DFT results

At the N12-SX level, silver bismuth ditelluride (AgBiTe2) (space group I-42d) shows an atomic volume of 38.5 Å^3/atom. In experiments on AgBiTe2 (P-3m1), the volume is 29.89 Å³/atom (diffraction).
At the r2SCAN level, LaFeSi (space group P4/nmm) (-3% (100) biaxial strain) shows an electronic DOS in a window of about ±0.2 eV centered on the Fermi energy of 0.878 states/eV per atom, an energy relative to the unstrained structure of 14.40 meV atom⁻¹ and an average in-plane stress (tensile positive) of -4.092 GPa.
According to PBEsol, Hf2MnIr2NiAl2 (space group P-4m2) (remark: without LO-TO splitting) has a highest phonon wavenumber at q = 0 (without LO–TO splitting) of 321 1/cm.
According to PBEsol+D3(BJ), silyl bromide (SiH3Br) (space group Cmc2_1) has a formation energy from the elements of -0.37 eV atom⁻¹.
According to SevenNet-0 (machine-learned potential), iron monoaluminide (FeAl) (space group Pnma) has a formation energy from the elements of -0.33 eV atom⁻¹. As measured, FeAl (Pm-3m) has a formation enthalpy of -50 kJ/mol (thermochemical measurement).
According to HSE06, Ga8P4As3Sb (space group P3m1) ([11-20] axis strained by +2%, remaining dimensions unchanged) has a calculated band gap of 0.21 eV.
At the PBEsol level, magnesium metatitanate (MgTiO3) (space group P4mm) shows a formation energy from the elements of -2.83 eV atom⁻¹. Measurements on MgTiO3 (R-3) find a formation enthalpy of -1576.2 kJ/mol.
According to HSE06, SrLaPd2As2 (space group Imm2) has an electronic DOS in a window of about ±0.4 eV centered on the Fermi energy of 0.234 states/eV per atom.
According to PBEsol, Ag2PdO2 (space group Immm) has an electronic DOS in a window of about ±0.2 eV centered on the Fermi energy of 0.172 states/eV per atom.
At the HSE06 level, Zn2SnGeP4 (space group C2) (C2 atomic arrangement) shows a crystal density of 4.330 g cm⁻³, an average nearest-neighbor distance of 2.371 Å, a cell length a of 7.871 Å, a b lattice parameter of 11.03 Å, a c of 12.46 Å and a conventional-cell β of 108.4 degrees.
According to r2SCAN, Ru5CoAl4 (space group P4/mmm) has a net magnetization of 0.41 μB per atom.
At the r2SCAN level, SrCaZn2Cl8 (space group I-4) shows an atomic volume of 24.4 Å^3/atom.
At the AM05 level, Pt2Ti3Si4 (space group P3m1) shows an electronic DOS in a window of about ±0.2 eV centered on the Fermi energy of 0.891 states/eV per atom.
According to PBEsol+DMFT, WCoCu (space group I4mm) has a calculated band gap of 0.00 eV.
At the PBEsol+SOC level, C8H28F10N4O2Ti2 (space group P2_1/c) (remark: not the ground state; doubtful) shows a maximum site-projected spin moment of 0.000 μ_B.
At the PBEsol level, TaNb2Si2 (space group P4/mbm) (-0.8% biaxial strain in the (110) plane) shows an atomic volume of 15.4 Å^3/atom.